{"formula": "MgNiGe", "sg": "Pnma", "xc": "r2SCAN", "volume [Å³ per atom]": 14.9, "measured": "volume 15.25 Å³/atom (293 K, diffraction)"}